r²SCAN gives YHfIr₂ intermetallic [P4/mmm, tetragonal] a volume of 18.7 Å³/atom.
HISS gives a neutral Zr vacancy (15-fold site) in Zr3Pd2Zn7 [C2/m] (36-atom cell) a density of states within about 0.4 eV of the Fermi level of 0.537 states/eV per atom.
r2SCAN+D3(BJ) gives a sheet of InTe [R-3m] (3 layers) a hole mass (harmonic mean over directions) of 2.356 m_e.
GGA-PBEsol predicts that InGa₄P₃As₂ [Imm2, orthorhombic] has a formation energy of -0.32 eV/atom.
mBEEF predicts that Ba₃Ti₂MoO₉ (barium titanium molybdenum oxide) [P3̄m1, trigonal] has a density of states within about 0.4 eV of the Fermi level of 0.295 states/eV per atom.
HSE06 predicts that a (1 1 0) slab of Ba₂Cd intermetallic [I4/mmm, tetragonal] (8.9 Å thick film) has a theoretical band gap of 0.00 eV.
r²SCAN gives a (1 1 0) slab of AuCu₂Zn intermetallic [Pmm2, orthorhombic] (6.5 Å thick film) a mean distance to the nearest neighbour of 2.543 Å, a distance between the film's outermost nuclei of 4.641 Å and a shortest distance between two atoms of 2.487 Å.
r²SCAN predicts that Sn(In) (3-fold site) in IrIn₃ intermetallic [Cmcm, orthorhombic] (1-in-18 replacement) has a substitution energy of 0.27 eV.
r²SCAN predicts that Ga(Al) (q = 0) (next to 3 P and 1 Sb) in Ga₄Al₂P₃Sb₃ [P3m1, trigonal] (36-atom supercell, referenced to the pure elements) has a formation energy of 0.38 eV.
PET-MAD-S 1.6 (machine-learned potential) predicts that Zn(Al) (site 2 of 4) in Hf₃NbAl₈ intermetallic [Cm, monoclinic] (1-in-24 replacement) has a substitution energy of 0.06 eV.
BEEF-vdW gives a (110) slab of Sc₅NiAg₄ intermetallic (about 9 Å thick, orientation given in the ordered crystal's axes, with cadmium in place of the outermost silver) a work function of 3.95 eV.
HISS predicts that the (11-20) surface of K2Pb2AsSb [P3m1] (8.8 Å film) has an ionization energy of 3.01 eV.
GGA-PBEsol gives Si(Se) in NaCl-type CdSe (1-in-16 replacement) a lattice constant a of 5.643 Å, a mean distance from the doped site to its 6 nearest neighbours of 2.817 Å and a change in volume per atom of 0.117 %.
optPBE-vdW gives Ti₁₅Te₁₁Br [Cm, monoclinic] a density of states within about 0.4 eV of the Fermi level of 0.885 states/eV per atom.
HSE06 gives a (110) slab of Rb₂TeO₂F₄ (~10 Å slab cut parallel to {10-10} of the hexagonal parent structure, with Cs occupying the outermost Rb sites) an electron affinity of 1.64 eV.
LDA gives Te(Se) (site 5 of 5) in Sn₄Ge₄SSe₇ [Pm, monoclinic] (1-in-14 replacement) (remark: doubtful: it includes the strain energy of another functional's geometry) a substitution energy of 0.48 eV.
HSE06 predicts that the (100) surface of Bi2O2Se [C2/c] (16.5 Å film) has a theoretical band gap of 2.17 eV.
HSE06 gives a neutral Pd-on-Cu antisite in ScPdCu [Cmcm] (36-atom cell) a density of states within about 0.4 eV of the Fermi level of 0.499 states/eV per atom.
r2SCAN+rVV10 predicts that a (112̄0) slab of LiNbO3-type LiReO₃ (7.6 Å thick film) (remark: doubtful: it includes the strain energy of another functional's geometry) has a surface energy of 1.49 J/m2.
LDA gives Pb(Si) in Ti₅Si₂Bi [Fmmm, orthorhombic] (1-in-8 replacement) (remark: doubtful: it includes the strain energy of another functional's geometry) a substitution energy of 2.41 eV.
HSE06 predicts that a (1 1 0) slab of stishovite (SiO₂) [P4₂/mnm, tetragonal] (8.9 Å thick film) has a theoretical band gap of 5.63 eV. Experiment gives bulk SiO2 (P42/mnm) an optical gap of 8.75 eV (single crystal, 290 K, optical absorption threshold).
GGA-PBEsol gives Sn(Bi) in KLi₆BiO₆ (potassium lithium bismuth oxide) [R3̄m, rhombohedral] (1-in-4 replacement) a substitution energy of -0.42 eV.
AM05+SOC gives Cd(Al) in Sc₂Co₃Al intermetallic [R3̄m, rhombohedral] (1-in-4 replacement) (remark: doubtful: the result may owe much to the strain of another method's geometry) a net spin moment of the cell of 10.44 μB, a largest spin moment on one atom of 1.030 μB and a largest orbital moment on one atom, in size of 0.073 μB.
r²SCAN gives CaAu₂Al intermetallic [Cmcm, orthorhombic] a lattice constant a of 4.459 Å, a lattice constant b of 7.734 Å, a lattice constant c of 9.660 Å, a density of 9.190 g/cm³, a mean distance to the nearest neighbour of 2.775 Å and a mean distance from Ca to its 8 nearest neighbours of 3.101 Å.